{"compound": "Rb5Fe2CrO6", "space_group": "I-42d, No. 122", "method": "r²SCAN", "net magnetic moment μ [μ_B/atom]": 0.4}
{"compound": "MnFe2CoB2", "space_group": "Cm, No. 8", "method": "GGA-PBE", "net magnetic moment μ [μ_B/atom]": 0.9}
{"compound": "neodymium oxyselenide", "space_group": "P-3m1, No. 164", "system": "+2% (0001) biaxial strain", "method": "GGA-PBEsol", "net magnetic moment μ [μ_B/atom]": 1.2}
{"compound": "CrTiCN", "space_group": "Pm, No. 6", "method": "optB86b-vdW", "net magnetic moment μ [μ_B/atom]": 0.0}
{"compound": "Sr2RuNbO6", "space_group": "C2/m, No. 12", "system": "ε_[010] = +2%, uniaxial", "method": "GGA-PBE", "net magnetic moment μ [μ_B/atom]": 0.1}
{"compound": "Ni2Ti2N3F3", "space_group": "R3, No. 146", "system": "+1% (0001) biaxial strain", "method": "GGA-PBE", "net magnetic moment μ [μ_B/atom]": 0.4}
{"compound": "hexagonal YFO", "space_group": "P63/mmc, No. 194", "system": "AFM stacking of FM (0001) layers", "method": "TPSS", "net magnetic moment μ [μ_B/atom]": 0.0}
{"compound": "Pb2SbVO6", "space_group": "Pmm2", "method": "HSE", "net magnetic moment μ [μ_B/atom]": 0.1}
{"compound": "SrFe2SnO6", "space_group": "P4/mmm, No. 123", "system": "external pressure of 8 GPa", "method": "GGA-PBEsol", "net magnetic moment μ [μ_B/atom]": 0.6}
{"compound": "Fe3Rh", "space_group": "Fm-3m, No. 225", "system": "in the unit cell of Fe3Al", "measured": "unstrained Fe0.75Rh0.25 (alloy): saturation moment per atom 2.39 μB (0 K)", "method": "GGA-PBE", "net magnetic moment μ [μ_B/atom]": 2.2}
{"compound": "CrMnP2", "space_group": "P-3m1, No. 164", "method": "SCAN", "remark": "doubtful", "net magnetic moment μ [μ_B/atom]": 0.2}
{"compound": "CoNiBr4", "system": "ultrathin sheet", "method": "HSE03", "net magnetic moment μ [μ_B/atom]": 0.8}
{"compound": "VNb2TaO8", "space_group": "Pm, No. 6", "system": "[010], [100] shear strain component = +4.5%", "method": "WC", "net magnetic moment μ [μ_B/atom]": 0.2}
{"compound": "Na4CrNi3O8", "space_group": "R-3m, No. 166", "method": "r²SCAN", "net magnetic moment μ [μ_B/atom]": 0.4}
{"compound": "Mn2Sb2Te5", "space_group": "P-3m1, No. 164", "system": "ε_[11-20] = +0.75%, uniaxial", "method": "PBE+D3(BJ)", "net magnetic moment μ [μ_B/atom]": 1.1}
{"compound": "Lu4CoNi2", "space_group": "P-3", "method": "GGA-PBE", "net magnetic moment μ [μ_B/atom]": 0.0}
{"compound": "Nb6Co7 μ phase", "system": "+3% (0001) biaxial strain", "method": "LDA", "net magnetic moment μ [μ_B/atom]": 0.1}
{"compound": "FePtNi3", "space_group": "I4mm, No. 107", "system": "+2% (001) biaxial strain", "method": "MS2", "net magnetic moment μ [μ_B/atom]": 1.1}
{"compound": "K6Cr2O7", "space_group": "P21/c, No. 14", "method": "r²SCAN", "net magnetic moment μ [μ_B/atom]": 0.0}
{"compound": "Ba2SmPaO6", "space_group": "Fm-3m", "method": "HSE", "net magnetic moment μ [μ_B/atom]": 0.5}
{"compound": "MgMn4O8", "space_group": "R-3m, No. 166", "system": "magnetic ordering: ferromagnetic", "method": "GGA-PBEsol", "net magnetic moment μ [μ_B/atom]": 0.8}
{"compound": "MnMoS3", "space_group": "P21/m, No. 11", "system": "in the unit cell of TiMoS3", "method": "HSE", "net magnetic moment μ [μ_B/atom]": 0.8}
{"compound": "La2RuAlO6", "space_group": "Fm-3m, No. 225", "method": "WC", "net magnetic moment μ [μ_B/atom]": 0.1}
{"compound": "Nb2WVO8", "space_group": "Cmm2", "method": "r²SCAN", "remark": "not the ground state", "net magnetic moment μ [μ_B/atom]": 0.2}
{"compound": "LaMn2Si2", "space_group": "I4/mmm, No. 139", "system": "ε_[110] = +1.5%, uniaxial", "measured": "LaMn2Si2 (I4/mmm): net moment 0.688 μB/atom (give or take 0.08, the ferromagnetic component of a canted order, at 3 K, by neutron diffraction, on a powder)", "method": "GGA-PBE", "net magnetic moment μ [μ_B/atom]": 0.7}
{"compound": "RuZrCrN3", "space_group": "I4mm, No. 107", "system": "in the unit cell of HfZrCrN3", "method": "HSE", "net magnetic moment μ [μ_B/atom]": 0.6}
{"compound": "tetramanganese nitride", "space_group": "Pm-3m, No. 221", "measured": "saturation moment per atom 0.2 μB", "method": "r²SCAN", "net magnetic moment μ [μ_B/atom]": 2.2}
{"compound": "Ag2Mn2B2O7", "space_group": "P-31c, No. 163", "method": "PBE+U", "net magnetic moment μ [μ_B/atom]": 0.6}
{"compound": "La3FeAl2O9", "space_group": "P4/mmm, No. 123", "method": "LDA", "net magnetic moment μ [μ_B/atom]": 0.2}
{"compound": "lithium iron(II) phosphate", "space_group": "Pnma, No. 62", "system": "+1.6% (100) biaxial strain", "measured": "unstrained LiFePO4 (orthorhombic olivine, Pnma): saturation moment per atom 0.6286 μB (single crystal, in a saturating field, 5 K, pulsed-field magnetization)", "method": "HSE03", "remark": "not the ground state", "net magnetic moment μ [μ_B/atom]": 0.6}
{"compound": "MnZn3SeTe3", "space_group": "Amm2, No. 38", "system": "external pressure of 4 GPa", "method": "vdW-DF-cx", "net magnetic moment μ [μ_B/atom]": 0.6}
{"compound": "FeCo2", "space_group": "P-6m2", "system": "+2.4% biaxial strain in the (0001) plane", "method": "WC", "net magnetic moment μ [μ_B/atom]": 1.7}